With derived from DFT (r²SCAN), we obtain for Ag3PSe4 (space group Pmn21) an energy gap Eg of the r²SCAN calculation used as input to G₀W₀ of 0.84 eV.
Calculations on KLi₂Sb (space group Fm-3m) with r²SCAN+rVV10 yield a volumetric mass density of 3.16 g/cm³, an energy relative to competing phases of 57 meV atom⁻¹ and a cohesive energy of 2.37 eV per atom.
Calculations on Hg3CdS4 (space group I-42m) with r²SCAN+rVV10 yield a bulk modulus of 62 GPa.
With r²SCAN, we obtain for TiHg (space group P4/mmm) a bulk modulus of 113 GPa.
Calculations on hexagonal beta-CuSCN with r²SCAN yield a magnetization M of 0.0 μ_B/atom.
With r²SCAN, we obtain for LaCoSb2 (space group P4/nmm) a bulk modulus of 70 GPa.
Calculations on In4AsP3 (space group I-42m) with r²SCAN yield an average volume per atom of 26 A^3/atom.
With r²SCAN, we obtain for Y3InO6 (space group Ia-3) a bulk modulus of 151 GPa.
With derived from the RPA on the spins' coupling (on r²SCAN+U's orbitals), we obtain for CoPtF₆ (space group R-3) (remark: too small to rank the orders) a RPA stabilization energy of the lowest antiferro- or ferrimagnetic order over FM of 0.0 meV per magnetic atom.
With r²SCAN, we obtain for the (112) Re₂Be surface (space group I4/mcm) a surface energy σ of 3.8 J m-2.
Calculations on Mg2Sn2AsP3 (space group C2) with r²SCAN+rVV10 yield a heat of formation of -0.4 eV per atom.
Calculations on K₂Sr₃Br₈ (space group C2/m) with G0W0@r²SCAN yield a minimum direct gap from r²SCAN-based G₀W₀ of 7.52 eV and a ΔEg (direct minus fundamental, G0W0 from r²SCAN) of 0.03 eV.
With r²SCAN, we obtain for Zr₆NiBi₂ (space group P-62m) (temperature: 300) (remark: without scattering by electrons; metallic, and in good metals electrons carry most of the heat; the lattice part leaves out scattering by electrons, so may be too high) a largest principal value of the r2SCAN BTE lattice thermal conductivity tensor at room temperature of 6.96 W/(m·K), an isotropic average of the lattice thermal conductivity tensor at room temperature without isotopic disorder (phonon Boltzmann equation, r2SCAN meta-GGA) of 5.98 W/(m·K), a BTE-calculated LTC along the a axis at room temperature using r2SCAN of 5.22 W/(m·K), a r2SCAN lattice thermal conductivity κL in the b direction at room temperature from the phonon Boltzmann equation of 5.22 W/(m·K) and a lattice thermal conductivity along the c axis at room temperature (BTE, r2SCAN) of 6.96 W/(m·K).
Calculations on MnFe₂O₄ (space group Imma) with r²SCAN+U yield a bulk modulus of 182 GPa. Measurements on MnFe2O4 (spinel, Fd-3m) find a bulk modulus of 185 GPa.
Calculations on AcNiZn₂ (space group Cmcm) with r²SCAN+DMFT at 600 K with a fixed double counting, paramagnetic yield an energy gap from paramagnetic DMFT of 0.0 eV, a DMFT mass renormalization of 1.06, a Sommerfeld constant per formula unit calculated within DMFT of 4.6 mJ/(mol K²), a maximum instantaneous local moment along a single axis (DMFT) of 0.88 Bohr magnetons and a maximum persistent local magnetic moment along one axis in the paramagnetic state (DMFT) of 0.03 Bohr magnetons.
Calculations on Fe₅Co (space group Cmmm) with r²SCAN+DMFT at 600 K with a fixed double counting, paramagnetic yield an energy gap from paramagnetic DMFT of 0.0 eV, a maximum instantaneous local moment along a single axis (DMFT) of 2.48 Bohr magnetons and a maximum persistent local magnetic moment along one axis in the paramagnetic state (DMFT) of 2.07 Bohr magnetons.
With HSE, we obtain for Cs₂CoPd₂Se₄ (space group Fmmm) an average volume per atom of 30 A^3/atom.
With HSE, we obtain for KGe₂N₃ (space group Cmc2₁) a calculated bandgap of 3.3 eV.
Calculations on Ca₃Pd₂₀Ge₆ (space group Fm-3m) with PBEsol+DMFT at 600 K with a fixed double counting yield a magnetic-ion character at the poorer band edge in DMFT, set to 0 if gapless or if a wide band determines the gap of 0.00 %.
With r²SCAN+DMFT at 600 K with a fixed double counting, we obtain for Ti₆C₅ (space group C2/m) a magnetic-ion character at the poorer band edge in DMFT, set to 0 if gapless or if a wide band determines the gap of 0.00 %.
Calculations on CaCuSb (space group P6₃/mmc) with r²SCAN+rVV10 yield a volumetric mass density of 5.43 g/cm³, an energy relative to competing phases of -58 meV atom⁻¹, a cohesive energy of 3.83 eV per atom and a N(EF) of 0.03 per eV per atom.
Calculations on HfMo2 (space group P63/mmc) with r²SCAN yield a heat of formation of -0.2 eV per atom. When HfMo2 (Fd-3m) is measured, the formation enthalpy is -19.2 kJ/mol (powder, high-temperature direct synthesis calorimetry).
With r²SCAN, we obtain for the (01-11) HfMnSb₂ surface (space group P-3m1) a surface energy σ of 0.8 J m-2.
Calculations on AsPO₅ (space group P2₁2₁2₁) with r²SCAN yield an average volume per atom of 11 A^3/atom. In experiments on it, the volume is 11.14 Å³/atom (diffraction).
With r²SCAN+rVV10, we obtain for chalcopyrite CuGaSe₂ a shear modulus G of 32 GPa and a Young's modulus of 84 GPa.
Calculations on Ba₅Hg (space group C2/m) with r²SCAN (remark: the magnetic order is undecided) yield a magnetization M of 0.0 μ_B/atom.
Calculations on CaBi₂O₅ (space group Pbca) with r²SCAN yield a heat of formation of -1.7 eV per atom.
Calculations on SrY₂O₄ (space group Pnma) with r²SCAN yield an average volume per atom of 15 A^3/atom. When SrY2O4 (Pnma) is measured, the volume is 14.58 Å³/atom (diffraction).
Calculations on Mg₁₄AlBi (space group P-6m2) with DFT-LDA yield a bulk modulus of 43 GPa.
With r²SCAN, we obtain for CaTh₄Pd₁₅ (space group P4/mmm) a magnetization M of 0.0 μ_B/atom.
With r²SCAN, we obtain for Co₃GaGe₂ (space group P6/mmm) a shear modulus G of 90 GPa and a Young's modulus of 224 GPa.
With r²SCANh, we obtain for YS₂ (space group P2₁/c) a calculated smallest direct gap of 2.07 eV, a calculated Eg^SOC of 1.21 eV, a volumetric mass density of 4.20 g/cm³ and an energy relative to competing phases of 22 meV atom⁻¹. In experiments on YS2 (phase not stated), the density is 4.35 g/cm³ (x-ray).